{"compound": "YSc3O8", "space_group": "Cm", "system": "+1.6% biaxial strain in the (010) plane", "method": "DFT (r2SCAN)", "maximum first-shell Sc–neighbour separation r_max [Å]": 2.319, "strain perpendicular to the (010) plane [%]": -1.629}
{"compound": "silver indium telluride (AgInTe₂)", "space_group": "I4̄2m", "system": "-1% biaxial strain in the (110) plane", "expt.": "unstrained AgInTe2 (I-42d): volume = 33.02 Å³/atom (diffraction)", "method": "DFT (r2SCAN)", "average volume per atom [A^3/atom]": 34.4}
{"compound": "Ca4B2O6BrCl", "space_group": "P3m1", "method": "DFT (r2SCAN)", "average volume per atom [A^3/atom]": 15.5}
{"compound": "K2HfCl4Br2", "space_group": "I4/m", "method": "DFT (r2SCAN)", "εs": 6.8}
{"compound": "Li2O", "space_group": "P42/mnm", "system": "+3% biaxial strain in the (001) plane", "expt.": "unstrained Li2O (Fm-3m): band gap = 8.0 eV", "method": "HSEsol", "calculated VBM–CBM gap [eV]": 4.61}
{"compound": "Cs3RbAu2P2", "space_group": "Pm", "method": "DFT (PBEsol)", "remark": "doubtful", "εs": 15.2}
{"compound": "cubic perovskite BaMoO3", "space_group": "Pm-3m", "method": "DFT (LDA)", "average volume per atom [A^3/atom]": 12.6}
{"compound": "Sn₄Si₃C", "space_group": "P3m1", "system": "+2.25% biaxial strain in the (0001) plane", "method": "DFT (LDA)", "remark": "without LO-TO splitting", "maximum zone-center phonon frequency (no LO-TO splitting) [cm⁻¹]": 543}